Simulation summary

Within r²SCAN+rVV10//rev-vdW-DF2, CN/Ti5Si3(0001), Si/Ti-terminated surface (slab area 1.44 × 10⁻¹⁴ cm² per cell) (remark: not checked against measurements; the surface itself rearranges; at best metastable in rev-vdW-DF2; run without spin, with rev-vdW-DF2's change with spin added) is found to have a Ē_f per adsorbate (θ = 6.9 nm⁻², zero of energy: CH4(g), NH3(g), H2(g)) of 1.98 eV and a Ē_f per adsorbate (θ = 8.3 nm⁻², zero of energy: CH4(g), NH3(g), H2(g)) of 2.14 eV.
Within RPBE, LiIr intermetallic (P-6m2) is found to have a lattice parameter along the a axis of 2.6804 angstrom and a c lattice constant of 4.4412 angstrom. As measured, it has a = 2.65, c = 4.399 Å (hexagonal, isostructural to LiRh (P-6m2), powder XRD).
Within r²SCAN+rVV10, the reaction P-O + H2O → P-OH + H-O of one molecule with one P-O bond in P-doped amorphous SiO2 (PSG) with eight Si atoms for every P atom (simulation cell Si32P4O74) (one representative bond, r = 1.54 Å, attacked atom P (neighbors O ×4), leaving atom O (neighbors P ×1, Si ×1, bond angle 157°)) (remark: this method missed its lab check on reaction energies; the glass is a bond-switching model) is found to have an overall reaction energy from the free gas molecule and guest-free glass to the product (negative if downhill) of 0.51 eV.
Within TASK, the Al-decorated O vacancy (2 adjacent Hf replaced with 2 Al) in the vicinity of the a-HfO2-on-a-In2O3 interface (depth in a-HfO2 = 1.0 Å, relative to interface 1) (remark: one site in one model; shallow levels aren't counted) is found to have a stable charge state at the VBM of amorphous In2O3 of 2 e and a charge state of lowest formation energy at the conduction band minimum of amorphous In2O3 of 0.00 e.
a single Mo adatom on monolayer 1T-PtSe2 (unreacted with the surface) was studied in PBEsol (remark: the same calculation in r2SCAN+rVV10 missed its lab check; rests on an intact structure that is metastable against reacting with the surface; the program warned about an electronic state), where its energy released on adsorbing a free atom from vacuum (positive if exothermic) equals 2.51 eV.
Within r²SCAN+rVV10, a C atom (bonded to 2 H, N and C; one of 2 alike) of intact adsorbed SiH3(NEt2) on non-crystalline Al2O3 carrying 7.2 OH per nm² of surface (0.90 nm⁻² coverage) (remark: one small patch, and a learned potential made the glass; the surface is metastable, as it has a lower form) is found to have a d(C–H) of 1.09 angstrom, a d(C–N) of 1.51 angstrom, a bonded C–C distance of 1.52 angstrom and a perpendicular height above the outermost heavy atom of the adsorbate-free substrate of 0.7 angstrom.
Within PBEsol, a stack of monoclinic HfO2(001) between Ti3AlC(001) electrodes (interface no. 2) (remark: one small model of the interface; the same calculation in HSE06 failed its lab check on electron barriers) is found to have a valence band offset between the electrode Fermi level and the oxide VBM of 3.57 eV.
Within RPBE ΔSCF on r²SCAN+rVV10 geometries, a surface Co atom (bonded to 7 Si, and to Mo of the adsorbate; 0.2 Å below the adsorbate-free surface's top heavy atom) beside reacted MoF6 (split into F4Mo (on Co and Si) and 2 × F (on Si)) on clean Si-Co-Si trilayer-terminated CoSi2(111) (0.91 nm⁻² coverage) (remark: its lab check passed, but had no case like this; other products may be lower) is found to have a binding energy offset of the cobalt 2p3/2 photoemission peak from the substrate's own peak of 0.51 eV.
Within rev-vdW-DF2, solid W(C5Me5)(CH2SiMe3)O2 (CH2SiMe3 has SMILES C[Si](C)(C)[CH2-]) (Pnma molecular crystal, 4 f.u. per primitive cell) (remark: this method missed its lab check on differences between like compounds; this functional's sublimation energies depend on the pseudopotentials) is found to have an electronic sublimation energy (no vibrational corrections) of 129.3 kJ mol⁻¹, an estimated sublimation enthalpy ΔH_sub at 298 K (static ΔE_sub − 2RT) of 124.3 kJ mol⁻¹, an intermolecular cohesive energy (molecules fixed in their crystal conformation) of 139.0 kJ mol⁻¹ and an energy of the gas-phase optimised molecule relative to the isolated molecule in its crystal conformation of -9.7 kJ mol⁻¹.
Ti at the Σ5 (210)[001] symmetric tilt grain boundary in fcc Cu (sitting substitutionally on Cu positions, solute excess counted as 7.0 solute atoms per nm²) was studied in r²SCAN + Landauer transport (remark: this method missed its lab check on pure metals' clean boundaries; the solute changed the boundary's structure; may not be converged; the boundary changed form in its last relaxation), where its ΔRA relative to the clean boundary equals 0.59 fΩ m², its areal resistance equals 0.731 fΩ m², its 1 − T̄ (T̄ = mean electron transmission probability) equals 45.8 % and its Landauer conductance per unit cross-sectional area equals 0.6268 ×10¹⁵ S/m².
SiGe cluster model Si(GeH3)F2-H undergoing Si-H oxidation by aqueous HO2⁻ (multistep oxidation in 1 M etchant with 3 extra explicit solvent waters) was studied in PBE0-D3(BJ)/SMD//B3LYP-D4 (remark: this method missed its lab check), where its Gibbs free energy of the reactant complex relative to the separated reactants at 25 °C equals 19.2 kJ mol⁻¹, its ΔG(INT) vs. separated reactants (adduct, 25 °C) equals -45.6 kJ mol⁻¹, its second transition-state free energy at 25 °C for oxygen–hydrogen bond formation with hydrogen transfer and cleavage of the Si–H and O–O bonds, referenced to infinitely separated reactants equals 7.7 kJ mol⁻¹ and its free energy of the product complex with respect to the isolated reactants at 25 °C equals -488.7 kJ mol⁻¹.
The reaction Si-O + HF → Si-F + H-O of one molecule with one Si-O bond in organosilicate glass (SiCOH) with 25% of its bridges as Si-CH2-Si (Si32C16O48H32 model) (one bond selected for low ETS, r = 1.63 Å, θ(Si–O–Si) = 138°, nearest neighbors of attacked Si: 3 O and 1 C, of leaving O: 2 Si) was studied in PBE0-D3(BJ) on r²SCAN+rVV10 geometries (remark: the glass is a bond-switching model), where its calculated Γ-point band gap of the cell before the molecule is introduced equals 7.13 eV, its calculated HOMO–LUMO gap of the reactant-complex cell at Γ equals 7.14 eV and its calculated band gap Eg of the simulation cell (Γ point, product) equals 7.12 eV.
Within optB88-vdW//rev-vdW-DF2, CH3C(CH2)CH2 adsorbed on Al/Rh-terminated RhAl(110) (remark: the same calculation in rev-vdW-DF2 missed its lab check) is found to have an E_f (vs. CH4(g), H2(g)) of 2.78 eV.
Within scalar-relativistic r²SCAN, a free pair of neutral chromium and lutetium atoms (most stable electronic state found) is found to have a HOMO level at 2.2 Å separation of -3.59 eV and a HOMO level at 2.4 Å separation of -3.33 eV.
the dissociative attachment process e + SiOI → O⁻ + SiI in the gas phase was studied in B2GP-PLYP-D3(BJ)//ωB97X-D3(BJ) (remark: not checked against measurements), where its minimum energy thermochemically required for the reaction at 0 K equals 4.27 eV.
the EI fragmentation HfF(OH)3 + e⁻ → [OH]⁺ + HfF(OH)2 + 2e⁻ (gas phase) was studied in PBE0-D3(BJ)//ωB97X-D3(BJ) (remark: not checked against measurements), where its minimum energy thermochemically required for the reaction at 0 K equals 18.48 eV.